With r²SCAN, we obtain for AuCu<sub>3</sub>O<sub>2</sub> (P2) a computed direct band gap of 0.592 eV.
Calculations on NaI<sub>2</sub> (C2/m) with GGA-PBEsol yield a computed direct band gap of 1.919 eV.
With HSE, we obtain for MoO2I2 (C2/c) (remark: doubtful) a computed direct band gap of 0.295 eV.
Calculations on KCs<sub>2</sub>P (Fm-3m) with r²SCAN yield a computed direct band gap of 1.360 eV.
Calculations on Mg6SO3Se2 (P1) (+3% biaxial strain in the (100) plane) with DD-RSH-CAM yield a computed direct band gap of 3.399 eV.
Calculations on MgHg<sub>2</sub>ZnS<sub>4</sub> (R3m) with vdW-DF-cx yield a computed direct band gap of 0.524 eV.
Calculations on Rb2CaMgBi2 (P-4m2) with HSE yield a computed direct band gap of 1.113 eV and a hole effective mass m<sub>h</sub>* harmonically averaged over directions of 0.682 m_0.
With SCAN0, we obtain for SnSi<sub>5</sub> (I-4m2) a computed direct band gap of 1.767 eV.
Experimentally, unstrained CdSe (P63mc) has a band gap of 1.7 eV (bulk). Calculations on cadmium selenide (Fm-3m) (biaxial ε<sub>∥</sub> = -1%, (001) plane) with HSE (remark: doubtful) yield a computed direct band gap of 2.014 eV.
Calculations on GeTiO<sub>4</sub> (C222<sub>1</sub>) (at the lattice parameters of GeSiO<sub>4</sub>) with r²SCAN yield a computed direct band gap of 4.401 eV.
In experiments on unstrained Ga2S3 (Cc), the band gap is 3.4 eV. With M11, we obtain for monoclinic gallium(III) sulfide (under uniaxial strain of -0.5% in the [010] direction) a computed direct band gap of 7.836 eV.
Calculations on monoclinic SSeTe2Zn4 (Cm) (-1.5% uniaxial strain along [010]) with HSE yield a computed direct band gap of 1.279 eV, an energy difference ΔE with respect to the unstrained lattice of 1.318 meV atom⁻¹ and a stress along the uniaxial loading direction (positive for tension) of -1.129 GPa.
Experimentally, unstrained Al4SiC4 (hexagonal wurtzite-type Al4SiC4, P63mc) has a smallest direct gap of 3.2 eV (phase modulated spectroscopic ellipsometry). With HSE, we obtain for Al<sub>4</sub>SiC<sub>4</sub> (P6<sub>3</sub>mc) (biaxial ε<sub>∥</sub> = +1.5%, (0001) plane) a computed direct band gap of 2.635 eV, an energy difference ΔE with respect to the unstrained lattice of 7.442 meV atom⁻¹ and an average in-plane stress (tensile positive) of 6.916 GPa.
With GGA-PBEsol, we obtain for RaAlO<sub>6</sub>I (P312) a computed direct band gap of 2.736 eV.
In the lab, HfO2 (P21/c) shows a smallest direct gap of 5.61 eV (monoclinic, powder, 300 K, diffuse reflectance). Calculations on monoclinic hafnium oxide with GW (G0W0@r2SCAN) yield a computed direct band gap of 5.911 eV.
Calculations on BAl2N3 (Cc) (+1% biaxial strain in the (100) plane) with GGA-PBEsol yield a computed direct band gap of 3.078 eV.
Measurements on unstrained BaZrO3 (cubic perovskite, Pm-3m) find a smallest direct gap of 4.86 eV (UV-visible transmittance). Calculations on cubic barium zirconate (under uniaxial strain of -1% in the [001] direction) with HSE yield a computed direct band gap of 4.885 eV.
With LC-ωPBE, we obtain for BaMg<sub>2</sub>Sb<sub>2</sub> (Fddd) a computed direct band gap of 4.796 eV.
Calculations on LiYS<sub>2</sub> (P4/mmm) with r²SCAN yield a computed direct band gap of 0.844 eV.
Experiment gives SnO2 (P42/mnm) a band gap of 3.6 eV (300 K, optical). With DFT-LDA, we obtain for rutile tin dioxide a computed direct band gap of 1.080 eV.
Calculations on CdMg<sub>3</sub>Se<sub>4</sub> (R-3m) with HSE yield a computed direct band gap of 2.313 eV.
Calculations on Zn<sub>2</sub>Y<sub>2</sub>Cu<sub>2</sub>As<sub>3</sub>P (Cm) (+2% biaxial strain parallel to (001), zero out-of-plane strain) with HSE yield a computed direct band gap of 0.652 eV, an energy difference ΔE with respect to the unstrained lattice of 9.038 meV atom⁻¹ and an average in-plane stress (tensile positive) of 3.603 GPa.
With TASK, we obtain for cubic CaZrF6 (Fm-3m) a computed direct band gap of 8.648 eV.
With HSE12, we obtain for TiRuTe (F-43m) (on the lattice of ZrRuTe) a computed direct band gap of 1.474 eV.
With B3LYP, we obtain for Mg<sub>2</sub>BN<sub>2</sub>Br (C2/c) (at 4 GPa) a computed direct band gap of 5.748 eV.
With HSE06+D3(BJ), we obtain for Bi<sub>3</sub>AsSe<sub>6</sub> (R3m) (biaxial ε<sub>∥</sub> = -1%, (0001) plane) a computed direct band gap of 0.618 eV.
Calculations on K2NiF4-type dicalcium silicate (I4/mmm) (under uniaxial strain of +1.6% in the [110] direction) with r2SCAN+D4 yield a computed direct band gap of 5.705 eV.
With rVV10, we obtain for Hg<sub>2</sub>Te<sub>2</sub>Se<sub>3</sub>S (Cm) (biaxial ε<sub>∥</sub> = -1.5%, (001) plane) a computed direct band gap of 0.361 eV.
With r2SCAN+D3(BJ), we obtain for HSbS<sub>2</sub> (C2/m) (biaxial ε<sub>∥</sub> = +2.4%, (010) plane) a computed direct band gap of 1.776 eV.
Calculations on PbHg<sub>4</sub>Se<sub>5</sub> (Imm2) with HSE yield a computed direct band gap of 1.254 eV.
With PBE0+SOC, we obtain for barium orthosilicate (Fddd) (at the lattice parameters of Sr<sub>2</sub>SiO<sub>4</sub>) a computed direct band gap of 6.806 eV.
With HSE, we obtain for Cd2Hg2ZnSe5 (Cm) a computed direct band gap of 0.835 eV and a hole effective mass m<sub>h</sub>* harmonically averaged over directions of 0.183 m_0.